DFT results

When the cesium cobalt chloride CsCo<sub>2</sub>Cl<sub>5</sub> [P31m] is calculated with r2SCAN+U+rVV10 fit to orders, the magnon band width W<sub>mag</sub> (fit to spin configurations) is 8 meV, the θ<sub>CW</sub> (fit to energies of magnetic configurations) is -43 K and the magnon velocity from energy mapping is 3.2 km/s.
When the thallium palladium chromium fluoride TlPdCrF<sub>6</sub> [F-43m] is calculated with r2SCAN+U fit to orders, the magnon band width W<sub>mag</sub> (fit to spin configurations) is 109 meV, the θ<sub>CW</sub> (fit to energies of magnetic configurations) is 201 K and the spin-wave stiffness D from energy mapping is 88 meV Å².
We ran r2SCAN+U+rVV10 fit to orders on vanadyl hydroxide [C2/c] and found that its magnon band width W<sub>mag</sub> (fit to spin configurations) is 15 meV, its θ<sub>CW</sub> (fit to energies of magnetic configurations) is 13 K and its spin-wave stiffness D from energy mapping is 8 meV Å².
We ran r2SCAN+U fit to orders on KNiCrF6 [P4mm] and found that its magnon band width W<sub>mag</sub> (fit to spin configurations) is 47 meV, its θ<sub>CW</sub> (fit to energies of magnetic configurations) is -51 K, its magnon velocity from energy mapping is 8.3 km/s and its mean-field T_N from exchange constants fitted to magnetic orderings is 156 K.
We ran r2SCAN+U+rVV10 fit to orders on manganese bromide [I-42d] and found that its magnon band width W<sub>mag</sub> (fit to spin configurations) is 17 meV, its θ<sub>CW</sub> (fit to energies of magnetic configurations) is -162 K and its magnon velocity from energy mapping is 7.2 km/s. As measured, MnBr2 (phase not stated) has a Curie-Weiss temperature of -2 K (70 to 180 K).
When samarium manganite [Pnma] is calculated with r2SCAN+U fit to orders, the magnon band width W<sub>mag</sub> (fit to spin configurations) is 57 meV and the θ<sub>CW</sub> (fit to energies of magnetic configurations) is 210 K. As measured, SmMnO3 (Pnma) has a Curie-Weiss temperature of -15 K (approximate, linear region near 70 K only).
When alabandite (manganese(II) sulfide) is calculated with r2SCAN+rVV10 fit to orders, the magnon band width W<sub>mag</sub> (fit to spin configurations) is 44 meV, the θ<sub>CW</sub> (fit to energies of magnetic configurations) is -679 K and the magnon velocity from energy mapping is 19.2 km/s. In the lab, it shows a Curie-Weiss temperature of -465 K.
When tetragonal bismuth cobaltite [P4mm] is calculated with r2SCAN+U fit to orders, the magnon band width W<sub>mag</sub> (fit to spin configurations) is 72 meV, the θ<sub>CW</sub> (fit to energies of magnetic configurations) is -651 K, the magnon velocity from energy mapping is 28.5 km/s and the mean-field T_N from exchange constants fitted to magnetic orderings is 550 K.
We ran r2SCAN+U+rVV10 fit to orders on CrVO3(OH) [Pm] and found that its magnon band width W<sub>mag</sub> (fit to spin configurations) is 164 meV and its spin-wave stiffness D from energy mapping is 92 meV Å².